Computed values

[HSE] Pb3STe2 [Immm], (010) in-plane biaxial strain of +3%: volume = 33.6 Å³/atom
[r²SCAN] Mn5Ni [P4/mmm] (remark: doubtful: it includes the strain energy of another functional's geometry): formation energy = 0.21 eV/atom
[PET-MAD-S 1.6 (machine-learned potential)] ZnGaAsS [R3m], (0001) in-plane biaxial strain of +1.6%: volume = 21.9 Å³/atom
[PET-OMat-S (machine-learned potential)] Ag4CuIn3 [P3m1], (11-20) in-plane biaxial strain of +0.8%: energy relative to the unstrained cell = 0.542 meV/atom, mean in-plane stress, positive in tension = 0.532 GPa
[DFT-LDA] CaZnAsI [R-3m], [1-100]–[0001] shear strain: +1.8%: calculated band gap = 0.87 eV
[PET-OMat-S (machine-learned potential)] monoclinic strontium aluminate, (010) in-plane biaxial strain of -1%: energy relative to the unstrained cell = 1.330 meV/atom, mean in-plane stress, positive in tension = -1.509 GPa
[r2SCAN+D3(BJ)] 1T-niobium disulfide, at 0.5 GPa: lattice constant a = 3.363 Å, lattice constant c = 5.834 Å, density = 4.563 g/cm³, mean distance to the nearest neighbour = 2.471 Å, shortest distance from S to its first shell of neighbours = 2.471 Å, longest distance from S to its first shell of neighbours = 2.471 Å; vs expt.: NbS2 (P-3m1): a = 3.42, c = 5.938 Å (film, 293 K, synchrotron powder XRD); NbS2 (phase not stated) at ambient pressure: density = 4.4 g/cm³
[PBE+U] LaV4Cu3O12 [C2/m]: lattice constant a = 10.58 Å, lattice constant b = 7.461 Å, lattice constant c = 7.464 Å, β of the conventional cell = 134.7 °
[DFT-LDA] C2N2Se3 [Pnma], at 1 GPa: mean electron effective mass = 0.62 m_e
[r2SCAN+rVV10] PdPbI6 [R-3m]: density of states within about 0.2 eV of the Fermi level = 0.324 states/eV per atom
[r²SCAN] Mn4Fe2GeSi [P-4m2], (001) in-plane biaxial strain of -3.6% (remark: doubtful): net magnetic moment = 0.50 μB/atom
[r²SCAN] Ti2Si [Cmcm]: volume = 15.3 Å³/atom
[DFT-LDA] UAu2 [P6/mmm] (remark: not the ground state): volume = 18.9 Å³/atom; vs expt.: volume = 20.31 Å³/atom (diffraction)
[HSE] GeSe2 (germanium diselenide) [I-42d], at 2 GPa: volume = 26.0 Å³/atom
[HSE] Sn3PbSe2Te2 [Fmm2] (remark: doubtful: it includes the strain energy of another functional's geometry): formation energy = -0.36 eV/atom
[HSE] CsSrCO3F [P-6m2], (11-20) in-plane biaxial strain of -2%: volume = 17.4 Å³/atom
[rev-vdW-DF2] Ge2TiCl7F [Cm] (remark: doubtful): hole mass (harmonic mean over directions) = 1.391 m_e
[r²SCAN] In4Al2N3Sb3 [P3m1]: density = 6.037 g/cm³, mean distance to the nearest neighbour = 2.305 Å, lattice constant a = 3.356 Å, lattice constant c = 25.96 Å, mean distance from the Sb site to its 4 nearest neighbours = 3.089 Å
[GGA-PBEsol] Sc2C [P-3m1], at 4 GPa: density of states within about 0.2 eV of the Fermi level = 0.869 states/eV per atom, mean Fermi velocity = 2.071 10⁵ m/s
[r²SCAN] TiIrCu4 [F-43m], (001) in-plane biaxial strain of +2.4%: density of states within about 0.2 eV of the Fermi level = 0.783 states/eV per atom, mean in-plane stress, positive in tension = 7.255 GPa
[MACE-MPA-0+D3(BJ) (machine-learned potential)] C3H10Cl2N2O4 [P-1]: volume = 10.3 Å³/atom; vs expt.: volume = 9.76 Å³/atom (100 K, diffraction)
[PET-MAD-S 1.6 (machine-learned potential)] Y4BiTe3 [Pmmm]: energy relative to the I4/mmm order = -0.072 meV/atom
[SCAN+rVV10] PbHfSiO5 [C2/c], (100) in-plane biaxial strain of +1.5%, no out-of-plane cell relaxation: calculated band gap = 3.72 eV
[HSE] La2CdZnSb2O2 [P-4m2]: mean electron effective mass = 0.20 m_e